Simulation summary

Compound	Symmetry	measured	Functional	Remark	Calculated electronic band gap [eV]
monoclinic ZnWO3F2	#12	-	r2SCANh	-	4.9
rhombohedral Bi2PTeI	#160	-	rev-vdW-DF2	-	0.8
monoclinic In3AsTe3	#8	-	HSE06 hybrid DFT	-	0.5
tetragonal Ca4DyO5	#87	-	HSE06 hybrid DFT	4f levels left out	0.0
Zr(SeO3)2	R-3	-	DD-RSH-CAM with spin-orbit coupling	-	6.7
tetragonal MgBeO2	#122	-	HSE06 hybrid DFT	-	6.5
monoclinic MgTi(PO4)2	#12	-	DD-r2SCANH	-	5.1
LiVCl6	R-3	-	HSE06 hybrid DFT	-	1.6
Ba2WO5	I4cm	Ba2WO5 (Pnma): band gap = 3.9 eV (powder, UV-vis diffuse reflectance)	r2SCAN meta-GGA	-	3.7
wurtzite-derived BeCN2	-	-	HSE06 hybrid DFT	-	6.9
tetragonal Tl2HgS4	#82	-	HSE06 hybrid DFT	-	1.1
trigonal NaTmF4	#143	-	HSE06 hybrid DFT	4f levels left out	9.9
rhombohedral TmOCl	#166	-	HSE06 hybrid DFT	4f levels left out	6.0
hexagonal ordered W0.5Mo0.5TeSe	#187	-	HSE06+D3	-	1.0
K2Na2BeP2	C2/m	-	HSE06 hybrid DFT	-	1.8
trigonal NaPt2S3	#164	-	optB86b-vdW	-	1.0
rhombohedral CaHgO2	#166	-	HSE06 hybrid DFT	-	3.8
cubic TmRhTe	#216	-	HSE06 hybrid DFT	4f levels left out	0.6
CaDyLuTa2WN6	C2221	-	HSE06 hybrid DFT	4f levels left out	0.8
tetragonal KPt2In	#122	-	r2SCAN+rVV10	-	0.0
orthorhombic Li2ZnTiO4	#31	-	r2SCANh	-	5.7
cuprite (copper(I) oxide)	-	band gap = 2.0 eV (bulk)	DD-r2SCANH with spin-orbit coupling	-	1.8
monoclinic Ba6Sn2OS	#14	-	HSE06 hybrid DFT	-	0.8
monoclinic ZnGaGeN3	#4	ZnGaGeN3 (alloy, P63mc): band gap = 3.03 eV (diffuse reflectance)	HSE06 hybrid DFT	-	3.1